Calculated properties

NaGaBr2Cl2 (Cmcm, No. 63)
functional: HSE06
theoretical Eg^dir: 4.38 eV

NiSnTe2 (R-3m)
functional: LDA
mean atomic volume: 23 A^3/atom

Cr2ReO6 (P42/mnm)
functional: r2SCAN+U
largest atomic magnetic moment: 2.43 μB
μ0M: 0.88 T
lowest energy among non-FM spin configurations, referenced to FM: 6.5 meV per magnetic atom
experiment: ordered moment = 1.63 μB (for Cr, 2 K, neutron powder diffraction)

NiAs-type ScTe
functional: r2SCAN
crystal density: 5.58 g cm⁻³
E_coh per atom: 4.49 eV per atom
total DOS at the Fermi energy: 0.686 per eV per atom
experiment: density = 5.65 g/cm³ (hexagonal, 298 K)

CrGeO4 (Cmmm, No. 65)
functional: r2SCAN+U
E_f: -2.0 eV per atom

MnO3 (P4/mmm)
functional: r2SCAN+U
E_f: -0.7 eV per atom

LuRh4Al3 (Cmmm, No. 65)
functional: r2SCAN
crystal density: 9.53 g cm⁻³
energy above the convex hull of competing phases: 60 meV/atom
E_coh per atom: 5.68 eV per atom
total DOS at the Fermi energy: 0.23 per eV per atom

BaNiF6 (R-3, No. 148)
functional: r2SCAN+rVV10
magnetization M: 0.0 μ_B/atom

MgGaBiTe (Pmm2, No. 25)
functional: r2SCAN+rVV10
remark: the crystal is unstable
energy of decomposition releasing solid tellurium: 1.4 eV per Te atom

Co2IrAs3S3 (P21, No. 4)
functional: r2SCAN
mean atomic volume: 15 A^3/atom

La2FeO2Cl4 (P-4m2, No. 115)
functional: r2SCAN+rVV10
largest atomic magnetic moment: 3.40 μB
μ0M: 0.00 T
lowest energy among non-FM spin configurations, referenced to FM: -32 meV per magnetic atom

CuAlPN3 (Cc, No. 9)
functional: r2SCANh
magnetization M: 0.0 μ_B/atom

inverse Heusler Mn2NiGa (F-43m, No. 216)
functional: r2SCAN
magnetization M: 0.1 μ_B/atom

Ge5Sb2Te5 (P3m1, No. 156)
functional: optB86b-vdW
E_f: -0.1 eV per atom

Ce3Y4O12 (P1, No. 1)
functional: HSE06
theoretical electronic band gap: 3.9 eV

Cs4BTe2I3 (C2/m, No. 12)
functional: r2SCAN
mean atomic volume: 47 A^3/atom